Calculated properties

With DFT (PBEsol), we obtain for rhombohedral SbGa2B2P5 (No. 160) (at 1.5 GPa) a volume per atom of 17.1 Å³/atom.
Calculations on BeAg2GeTe3Se (P1) with DFT (LDA) yield a volume per atom of 25.4 Å³/atom.
Calculations on monoclinic In2Ga2Se3Te (No. 8) with HSE06+D3(BJ) yield a volume per atom of 27.1 Å³/atom.
Calculations on rhombohedral HfSn2S6 (No. 148) with rVV10 yield a volume per atom of 23.6 Å³/atom.
Calculations on tetragonal Pb2In2O5 (No. 123) with DFT (r2SCAN) yield a volume per atom of 15.5 Å³/atom.
Calculations on YSc3Al4Sn4 (Cm) with hybrid DFT (HSE06) yield a volume per atom of 21.8 Å³/atom.
Calculations on tetragonal VPd3Cu2 (No. 123) with HISS+SOC yield a volume per atom of 13.8 Å³/atom.
With optB86b-vdW, we obtain for Zr2Sn (I4/mcm) a volume per atom of 22.6 Å³/atom.
Calculations on rock-salt gallium monotelluride with hybrid DFT (HSE06) yield a volume per atom of 25.1 Å³/atom. Experiment gives GaTe (C2/m) a volume of 29.94 Å³/atom (diffraction).
Calculations on monoclinic Lu3GaSiGe3O14 (No. 12) with DFT (r2SCAN) yield a volume per atom of 10.2 Å³/atom.
With BEEF-vdW, we obtain for tetragonal RuRhPt2 (No. 123) a volume per atom of 15.0 Å³/atom.
Calculations on trigonal CdHgZn2Te4 (No. 156) with DFT (r2SCAN) yield a volume per atom of 31.9 Å³/atom.
With rMS-RPBEl, we obtain for Ti4SiCN2 (Pmm2) a volume per atom of 13.1 Å³/atom.
With vdW-DF3-opt1, we obtain for tetragonal Zr2RuZn (No. 123) a volume per atom of 17.5 Å³/atom.
Calculations on cubic NaLiSeO4 (No. 216) with DFT (r2SCAN) yield a volume per atom of 18.2 Å³/atom.
Calculations on trigonal InAl3N3As (No. 156) with DFT (PBEsol) yield a volume per atom of 14.2 Å³/atom.
Calculations on hexagonal Na2LiSb (No. 194) with vdW-DF-cx yield a volume per atom of 26.3 Å³/atom.
With HISS, we obtain for hexagonal YPdP (No. 194) a volume per atom of 18.6 Å³/atom.
With DFT (r2SCAN), we obtain for rhombohedral InGaY2N4 (No. 160) a volume per atom of 15.9 Å³/atom.
Calculations on monoclinic Cs2KPdCl5F (No. 8) with DFT (r2SCAN) yield a volume per atom of 29.0 Å³/atom.
With BEEF-vdW, we obtain for monoclinic ZrTiV10 (No. 12) a volume per atom of 14.6 Å³/atom.
With DFT (r2SCAN), we obtain for InGaP2 (Cm) a volume per atom of 22.9 Å³/atom.
With DFT (r2SCAN), we obtain for rhombohedral CoNi3 (No. 166) (+2.4% biaxial strain in the (0001) plane) a volume per atom of 10.9 Å³/atom.
Calculations on scheelite-type strontium molybdate(VI) (No. 88) with DFT (r2SCAN) yield a volume per atom of 14.6 Å³/atom. In the lab, it shows a volume of 14.64 Å³/atom (298 K, diffraction).